Computed values

orthorhombic CrTaO4 [Cmmm] by PBEsol => largest local magnetic moment (spin contribution) 2.381 μ_B
hexagonal ZrN [P63/mmc], -1.5% biaxial strain in (11-20), no Poisson relaxation by r2SCAN => wavenumber of the lowest-lying optical phonon at the Brillouin zone centre (negative if imaginary) 189.0 1/cm
orthorhombic ZrNiSi2 [Pmn21], +1.5% uniaxial strain parallel to [001] by PBE => mean density of states in a window of roughly ±0.2 eV centred on EF 0.316 states/eV per atom, strain-induced change in total energy 1.750 meV per atom, uniaxial stress σ (positive in tension) 2.374 GPa
VNBr, isolated sheet, with the lattice vectors of NbNBr by PBEsol (remark: doubtful) => work function Φ 5.16 eV
tetragonal YBi2O4Br [P4/mmm] by PBE => cell volume per atom 17.9 Å^3/atom [measured: volume = 17.10 Å³/atom (diffraction)]
WTe2, sheet by LDA => calculated smallest direct gap 1.200 eV
cubic ZrOSe [P213] by r2SCAN => cell volume per atom 16.6 Å^3/atom
ZrSeTe [P63mc] by PBE+D3(BJ) => mean density of states in a window of roughly ±0.2 eV centred on EF 0.229 states/eV per atom
Cd2Hg2Cl3I5 [Pmm2], +3% biaxial strain in the (001) plane, other dimensions held by HSE06@PBE => calculated smallest direct gap 2.115 eV
orthorhombic Ta6NbC7 [Immm] by r2SCAN => mean density of states in a window of roughly ±0.4 eV centred on EF 0.307 states/eV per atom
AgGaSeTe [Cc], -2.4% biaxial strain in the (001) plane by PBEsol => calculated smallest direct gap 0.277 eV
alpha-NaMnO2 [C2/m] by PET-OMat-S (machine-learned potential) (remark: not the ground state) => cell volume per atom 11.3 Å^3/atom [measured: volume = 10.70 Å³/atom (diffraction)]
NbTaV2Si4 [Pmm2] by PBEsol => ΔEf -0.38 eV per atom
monoclinic HfZrO4 [Pc], under biaxial strain of -0.8% in the (001) plane by PBEsol => cell volume per atom 11.0 Å^3/atom
ScAlO3, isolated sheet by HSEsol => calculated Eg 3.74 eV
monoclinic Ti2CN [C2/m], R-3m-ordered by GFN1-xTB (tight binding) => cell volume per atom 9.5 Å^3/atom